Calculated properties

We ran LDA on GaAl2P2Sb [#156] and found that its theoretical bandgap is 0.00 eV.
When TiIrSi2 [P21/m] (+1% biaxial strain in the (001) plane) is calculated with r²SCAN, the volume is 14.3 Å^3/atom.
When SnGeSeTe [R3m] (+1% biaxial strain in the (11-20) plane, other dimensions held) is calculated with PBE0@PBE, the theoretical min. direct gap is 1.165 eV.
We ran PBE on Rb2Sn2O5 [P4/mmm] and found that its C33 is 89.29 GPa, its C44 is 30.75 GPa and its Poisson's ratio νH in the Hill approximation is 0.283.
We ran PBE0@PBE on Na3Y3Se5S [#8] (external pressure of 4 GPa) and found that its theoretical bandgap is 3.39 eV.
When TlInBi2F8 [#8] is calculated with HSE06@PBE, the theoretical min. direct gap is 4.540 eV.
When FeYAsS [P4/nmm] (spins alternating (110) planes) is calculated with PBE, the total magnetic moment per atom is 0.00 μ_B/atom.
When L12 triiron aluminide (ferromagnetic) is calculated with WC, the density of states within about 0.4 eV of the Fermi energy is 0.745 states/eV per atom, the electron spin polarization in an energy window around EF is -18.67 % and the highest spin moment of any atom is 2.285 Bohr magnetons. In experiments on Fe3Al (ordered bcc, Fm-3m), the ordered moment is 2.14 μB (for Fe, Fe site with eight Fe neighbours).
When Ti2MoAlC2 [P63mc] is calculated with PET-OMat-S (machine-learned potential), the C44 is 135.9 GPa, the Poisson's ratio νH in the Hill approximation is 0.213, the polycrystalline longitudinal sound velocity is 8.029 km s⁻¹, the polycrystalline transverse sound velocity is 4.848 km s⁻¹ and the ΘD (elastic) is 688.0 K.
We ran PBEsol on beta-FeP4 [C2/c] (-4.5% biaxial strain in the (001) plane) and found that its theoretical bandgap is 0.78 eV. Experimentally, unstrained FeP4 (monoclinic, P21/c) has a band gap of 0.32 eV (300 K, thermal gap, twice the resistivity activation energy, resistivity vs temperature).
We ran HSE06@PBE on a two-dimensional crystal of Ga6TeSe2S3 (εxx = +1.6%, other strain components zero, x ∥ shortest lattice vector) (remark: doubtful) and found that its E_vac − E_CBM is 3.98 eV.
When a two-dimensional crystal of Hf4TiSe10 (biaxially strained in plane by -1%) is calculated with PBEsol, the valence band maximum below the vacuum level is 5.46 eV.
We ran WC on Mg3PH3 [#221] and found that its electron effective mass is 0.28 mₑ.
We ran PBE on RuCoNi [P3m1] (+2% biaxial strain in the (0001) plane) and found that its density of states within about 0.2 eV of the Fermi energy is 1.452 states/eV per atom, its average vF is 2.919 10⁵ m/s, its electron spin polarization in an energy window around EF is -18.85 % and its highest spin moment of any atom is 1.425 Bohr magnetons.
When Co3Ag [#139] (ferromagnetic) is calculated with LAK, the density of states within about 0.4 eV of the Fermi energy is 0.732 states/eV per atom, the electron spin polarization in an energy window around EF is -67.22 % and the highest spin moment of any atom is 2.094 Bohr magnetons.
When InB5N6 [#156] is calculated with PBE+D3(BJ), the density of states within about 0.4 eV of the Fermi energy is 0.140 states/eV per atom.
When TiSnS4 [#74] (-1% uniaxial deformation along [010]) is calculated with SevenNet-l3i5 (machine-learned potential), the strain energy per atom is 0.353 meV per atom and the applied uniaxial stress (σ > 0 for tension) is -0.504 GPa.
We ran SevenNet-l3i5 (machine-learned potential) on YInGa2O6 [Cm] and found that its bulk modulus is 109 GPa.
When WMoS3Te [#156] is calculated with PBE+D3(BJ), the volume is 18.9 Å^3/atom.
We ran PBE on Be12Ta [#139] and found that its density of states within about 0.4 eV of the Fermi energy is 0.176 states/eV per atom.
When Pb5Sn2S5Se2 [#160] (under biaxial strain of +3% in the (10-10) plane) is calculated with PET-OMAD-S (machine-learned potential), the strain energy per atom is 9.478 meV per atom and the mean in-plane stress σ∥ (positive = tensile) is 1.911 GPa.
When SnGe5Si10 [#1] (uniaxial ε_[010] = -3.6%, ε⊥ = 0) is calculated with PBE, the theoretical min. direct gap is 0.152 eV.
We ran PET-MAD-S 1.6 (machine-learned potential) on InGaAl2Sb4 [#6] and found that its lowest zone-center optical phonon frequency (negative if imaginary) is 34.57 cm⁻¹.
We ran PBE on In2GaSb3 [#44] (remark: doubtful: it includes the strain energy of another functional's geometry) and found that its E_form is -0.13 eV per atom.
We ran PET-OMat-S (machine-learned potential) on Co2Ni2AlSi7 [#42] and found that its E_form is -0.45 eV per atom.
We ran HSE06@PBE on gamma-gallium(II) selenide and found that its theoretical bandgap is 1.37 eV. Measurements on it find a band gap of 2.1 eV (Photoluminescence).
When Y2AsTe2S [P-3m1] is calculated with r²SCAN, the volume is 25.6 Å^3/atom.
When HfGe2SiO8 [#143] is calculated with PBE, the electron effective mass is 0.86 mₑ.
We ran PBEsol on Ca2AgSn [#38] ((100)-plane biaxial strain: +2.4%, cell clamped out of plane) and found that its theoretical bandgap is 0.00 eV.
When Fe3PtPd [#99] is calculated with PBEsol, the volume is 12.9 Å^3/atom.
When a two-dimensional crystal of CdInAlSe4 is calculated with TPSS, the E_vac − E_CBM is 4.41 eV.
We ran PW91 on Bi2ScAlO6 [#123] and found that its theoretical bandgap is 0.77 eV.